When a free-standing 2D crystal of MoS<sub>3</sub> is calculated with GGA-PBE (remark: doubtful: the cells may differ in a second way, such as a distortion that only some of them made, so their differences needn't come from the stated change), the electron effective mass m* is 1.64 m0.

We ran DFT-LDA on spinel CuGa2O4 in Fd-3m (remark: not the ground state; doubtful) and found that its density of states within about 0.4 eV of the Fermi energy is 0.501 states/eV per atom.

When wurtzite BAs in P63mc (-1% biaxial strain in the (0001) plane) is calculated with GGA-PBE, the ε(0) is 9.8.

When ZrSi in Pm-3m is calculated with GGA-PBEsol, the average volume per atom is 17.7 A^3/atom. Experiment gives ZrSi (Cmcm) a volume of 17.49 Å³/atom (diffraction).

We ran LAK on Au2InAl3 in Fmm2 and found that its calculated energy gap is 0.00 eV.

We ran GW (G0W0 from PBE) on WMoTe4 in P-6m2 (+1% biaxial strain in the (0001) plane) and found that its calculated E<sub>g</sub>^dir is 1.252 eV.

When CoFe in R-3m is calculated with GGA-PBEsol, the average Fermi velocity is 2.643 10⁵ m/s and the largest single-site spin moment (m<sub>max</sub>) is 2.347 μB. Experimentally, Fe0.5Co0.5 (alloy) has an ordered moment of 2.9 μB (for Fe, neutron diffraction).

When Ga<sub>2</sub>BAl<sub>3</sub>N<sub>6</sub> in P31m is calculated with DFT-LDA, the electron effective mass m* is 0.31 m0.

We ran DFT-LDA on Zr<sub>2</sub>N<sub>2</sub>O in I4/mmm (at 4.5 gigapascals) (remark: without LO-TO splitting) and found that its maximum zone-center phonon frequency (no LO-TO splitting) is 810 cm-1.

When zinc blende AlAs in F-43m (+1.5% strain along [111], no Poisson relaxation) is calculated with GGA-PBEsol, the harmonic average of the effective mass of holes over crystal directions is 0.226 m0, the E(ε) − E(0) is 2.164 meV per atom and the axial stress under uniaxial loading (tensile positive) is 2.061 GPa.

We ran PET-OMat-S (machine-learned potential) on CoNiCu<sub>2</sub> in Pmm2 (+0.5% axial strain in the [001] direction) and found that its average volume per atom is 11.3 A^3/atom.

We ran GGA-PBE on Cd<sub>2</sub>Mn<sub>2</sub>SeTe<sub>3</sub> in P3m1 (+1% axial strain in the [1-100] direction) and found that its net magnetization is 1.22 μ_B/atom.